First-principles data

[DFT-PBEsol] LiSr4Fe3O12 in Im-3m, neutral O vacancy (next to 1 Fe), 40-atom host supercell (remark: doubtful): net spin moment of the cell = 20.01 μB
[DFT-r2SCAN] SnP2 in Pa-3: density = 4.754 g/cm³, mean distance to the nearest neighbour = 2.318 Å, lattice constant a = 6.320 Å, mean distance from P to its nearest neighbour = 2.133 Å
[PET-OMat-S (machine-learned potential)] C15 TaV2 in Fd-3m, Mn substituting for vanadium, substituted fraction x = 1/16: substitution energy = -0.8 eV
[BEEF-vdW] LiPdH in P4/mmm, neutral Li vacancy, 48-atom cell, from the pure elements (remark: doubtful: it includes the strain energy of another functional's geometry): formation energy = 0.8 eV
[DFT-PBEsol] ZrCr6P4 in P-6m2, neutral Zr-on-Cr antisite (11-fold site), 33-atom host supercell (remark: doubtful): density of states within about 0.4 eV of the Fermi level = 0.900 states/eV per atom, spin polarisation near the Fermi level = 8.16 %, net spin moment of the cell = 4.178 μB, largest spin moment on one atom = 0.902 μB
[DFT-r2SCAN] TaPt2 in Immm, (001) surface plane, thickness t = 12.7 Å: surface energy = 2.4 J/m²
[N12] TaRuCu2 in I4/mmm, (100) surface plane, thickness t = 3.6 Å: work function = 3.9 eV
[DFT (LDA)] YZrBi in I4/mmm, Sn substituting for Bi, 1 in 10 (remark: doubtful: it includes the strain energy of another functional's geometry): substitution energy = 0.0 eV
[AM05] Zr4V2C3N3 in P3m1, neutral C vacancy (site 2 of 3), 36-atom cell, μ_i = μ_i(pure element) (remark: doubtful: it includes the strain energy of another functional's geometry): formation energy = 1.3 eV
[HSEsol] MgRhIn2 in Cmcm, (001) surface plane, thickness t = 8.4 Å: computed band gap = 0.0 eV
[DFT-r2SCAN] ScInAl2N4 in P3m1, neutral Li interstitial defect, 32-atom host supercell (remark: doubtful): net spin moment of the cell = 0.124 μB, largest spin moment on one atom = 0.022 μB
[DFT-HSE06] rock-salt strontium polonide: volume = 40 Å³ per atom [lab value: volume 39.23 Å³/atom (diffraction)]